Computed values

Cs2KGaF6 [Fm-3m], using the Rb2KGaF6 cell parameters / HSE06 / computed minimum vertical band gap: 8.890 eV
thortveitite-type scandium pyrogermanate / DSH+SOC / computed minimum vertical band gap: 8.012 eV
barium oxide [P63/mmc], at 6 GPa / M08-HX / computed minimum vertical band gap: 4.997 eV; vs experiment: BaO (NaCl type, Fm-3m) at ambient pressure: smallest direct gap = 3.98 eV (single crystal, 2 K, direct gap at X point)
Cs2SeF2Cl4 [I4/mmm], +2.25% uniaxial deformation along [110], cell otherwise fixed / DD-RSH-CAM / computed minimum vertical band gap: 5.279 eV
GeSi2 [P-3m1], biaxially strained by +1.5% in the (0001) plane / GW (G0W0@LDA) / computed minimum vertical band gap: 1.182 eV
SnPbSeTe [P63mc] / M06-SX / computed minimum vertical band gap: 1.290 eV
silicon carbide [P3m1], +3% uniaxial deformation along [11-20], cell otherwise fixed / AM05 / computed minimum vertical band gap: 2.691 eV; vs experiment: unstrained SiC (3C, F-43m): smallest direct gap = 5.8 eV (X5v-X1c critical point transition, assigned with band calculation, reflectivity)
Y2TeH4 [R-3m] / HSEsol / computed minimum vertical band gap: 2.039 eV / directional harmonic mean hole mass ⟨1/mh*⟩⁻¹: 0.140 m₀ / shear modulus (VRH average): 61.47 GPa / isotropic Young's modulus in the Voigt–Reuss–Hill (VRH) scheme: 147.9 GPa / elastic constant C11: 180.5 GPa / elastic constant C12: 41.17 GPa
SiTe2 [Ibam], -0.75% biaxial strain in the (001) plane / HSE06+D3(BJ) / computed minimum vertical band gap: 0.637 eV / strain energy: 0.461 meV atom⁻¹ / mean in-plane stress σ∥ (positive = tensile): -0.330 GPa
ordered Si0.4375Ge0.5625 [P3m1], +1.6% axial strain in the [0001] direction / GW (G0W0@r²SCAN) / computed minimum vertical band gap: 1.157 eV
Sb2Te2O7 [C2/m] / DD-r²SCANH+SOC / computed minimum vertical band gap: 4.453 eV
Ba2BiTaO6 [C2/m] / DD-RSH-CAM / computed minimum vertical band gap: 4.288 eV; vs experiment: Ba2BiTaO6 (R-3): band gap = 3.2 eV (film, 40 nm, optical absorption)
CaZnAsCl [R-3m] / HSE06+D3(BJ) / computed minimum vertical band gap: 1.883 eV / directional harmonic mean hole mass ⟨1/mh*⟩⁻¹: 0.328 m₀
ordered MgS0.2Se0.8 [Immm], at 2 GPa / DD-RSH-CAM / computed minimum vertical band gap: 3.123 eV
RbVF6 [R-3m] / r²SCAN / computed minimum vertical band gap: 3.512 eV
cadmium hafnate [R-3], using the MgHfO3 cell parameters / GGA-PBEsol / computed minimum vertical band gap: 3.624 eV